First-principles data

We ran r²SCAN+U on W2O3(PO4)2 (P21/c, monoclinic) (element: O, face: (0 1 0)) and found that its energy to create one oxygen vacancy on a crystal facet is 2.66 eV.
When Zr36Cd18N19 (P3m1, trigonal) is calculated with GGA-PBEsol, the formation energy is -1.08 eV atom⁻¹.
We ran r²SCAN+rVV10 on monoclinic As2Se3 (P21/c) and found that its formation energy is -0.14 eV atom⁻¹. In experiments on it, the formation enthalpy is -85.9 kJ/mol, or -0.178 eV per atom (at 298 K, by fluorine combustion calorimetry).
We ran r²SCAN+rVV10 on Ra2Pt (R3m, rhombohedral) and found that its formation energy is -0.44 eV atom⁻¹.
When TaFeCo (Imma, orthorhombic) is calculated with r²SCAN, the mean atomic volume is 13.1 Å³/atom.
When Al2Cr4O9 (P-3c1) is calculated with HSE, the maximum atomic magnetic moment μ_max is 2.42 μ_B, the saturation magnetization is 0.00 T and the ferromagnetic stabilization energy relative to the lowest competing magnetic order is -60 meV per magnetic atom.
When a MoAs(11-22) slab (P-6m2, hexagonal) is calculated with r²SCAN, the surface energy is 1.72 J m-2.
When SrZnO2 (Pnma, orthorhombic) is calculated with r²SCANh, the formation energy is -2.33 eV atom⁻¹.